Q: What does PBEsol give for ReRu<sub>4</sub>Ir<sub>3</sub> in P3m1, No. 156 ((11-20) biaxial strain, ε = -1%)?
A: The atomic volume is 13.6 Å³ per atom.

Q: What does MS2 give for GeBiSb<sub>3</sub>Se<sub>7</sub> in P3m1, No. 156 (remark: doubtful: the gap is so narrow that the bands may be crossed or inverted)?
A: The calculated E<sub>g</sub>^dir is 0.144 eV.

Task: estimate the PBE result for WC-type WN.
Answer: atomic volume 10.4 Å³ per atom
Measurements on WN (P-6m2) find a volume of 10.23 Å³/atom (diffraction).

Task: estimate the PBEsol result for ordered GaAs<sub>0.5</sub>Sb<sub>0.5</sub> in P3m1, No. 156.
Answer: atomic volume 26.0 Å³ per atom

Q: What does PBEsol give for TiNbRu<sub>4</sub>IrAl<sub>3</sub> in Amm2, No. 38?
A: The atomic volume is 14.0 Å³ per atom.

Task: estimate the RPBE result for an ultrathin sheet of ZrSnSe<sub>4</sub> (uniaxially strained in-plane by +4.8%, normal to a shortest lattice vector, remaining dimensions unchanged).
Answer: electronic density of states near the Fermi level (within about 0.2 eV) 0.250 states/eV per atom, E(ε) − E(0) 14.02 meV/atom and σ<sub>2D</sub> (uniaxial, tensile positive) 2.085 N/m

Q: What does r2SCAN give for rhombohedral LiNbO<sub>3</sub> in R3c, No. 161?
A: The compression modulus is 117 GPa.
Experimentally, LiNbO3 (R3c) has a bulk modulus of 112 GPa.

Q: What does PBEsol give for Ba3ZrRu2O9 in P4/mmm?
A: The electronic density of states near the Fermi level (within about 0.4 eV) is 0.385 states/eV per atom, the electron spin polarization in an energy window around E<sub>F</sub> is -10.63 % and the largest local magnetic moment (spin contribution) is 1.266 μB.

Q: What does PBE give for Cu<sub>2</sub>CoSnS<sub>4</sub> in Fmm2, No. 42 (uniaxial [001] strain of +3%)?
A: The atomic volume is 20.2 Å³ per atom.
Experimentally, unstrained Cu2CoSnS4 (I-42m) has a volume of 19.63 Å³/atom (diffraction).

Q: What does LDA (VWN) give for ordered CoGe<sub>0.5</sub>Si<sub>0.5</sub> in P4/mmm, No. 123 (under 8 GPa pressure)?
A: The magnetic moment per atom is 0.17 Bohr magnetons per atom.

Task: estimate the PBEsol result for CoPdSbAs in Pmm2, No. 25 ((001) biaxial strain, ε = +1.2%).
Answer: atomic volume 16.8 Å³ per atom

Q: What does PBE+D3(BJ) give for SrZrC<sub>2</sub>I<sub>2</sub> in Cm, No. 8?
A: The length of lattice vector a is 7.242 Å, the b-axis lattice constant is 3.857 Å, the c lattice constant is 10.42 Å, the density ρ is 5.218 g/cm3, the average nearest-neighbour interatomic distance is 2.274 Å and the conventional unit-cell parameter β is 93.29 °.